formula & space group & case & experiment & theory & calculated VBM–CBM gap [eV] \\
\hline
ScGe$_2$SbS$_5$ & P3m1 & -1% biaxial strain in the (0001) plane & - & rev-vdW-DF2 & 0.62 \\
InAuO & P-42m & at 6 GPa & - & PBE+D4 & 0.00 \\
Mg$_2$CdZnO$_4$ & P3m1 & at 3 GPa & - & r2SCAN & 1.51 \\
LiCa$_4$GaAs$_4$ & Cm & +2.4% uniaxial strain along [001], other dimensions held & - & HSE06@PBE & 0.80 \\
rutile titania & - & -1% biaxial strain in the (001) plane & unstrained TiO2 (rutile, P42/mnm): band gap 3.0 eV (bulk) & HSE06 & 3.41 \\
Nb2TiRe & P2/m & - & - & PBE & 0.00 \\
zinc(II) oxide & F$\bar{4}$3m & +3.6% shear strain between [001] and [110] & unstrained ZnO (zinc blende, F-43m): band gap 3.27 eV & LDA & 0.60 \\
CsYO$_2$ & P4mm & on the lattice of CsLaO2 & - & LDA & 0.22 \\
Sc2InN3 & P-3m1 & - & - & HSE06 & 2.16 \\
Ag2CeAs2 & P-3m1 & -1.5% biaxial strain in the (10-10) plane & - & PBEsol+D3(BJ) & 0.39 \\
Ba3In2O6 & I4/mmm & +2.4% uniaxial strain along [001], other dimensions held & unstrained Ba3In2O6 (tetragonal, I4/mmm): band gap 2.8 eV (powder) & HSE06 & 2.28 \\
KYS$_2$ & R$\bar{3}$m & +1.5% uniaxial strain along [11-20], other dimensions held & KYS2 (R-3m): band gap 4.01 eV (doped, band edge in photoluminescence excitation) & r2SCAN & 2.77 \\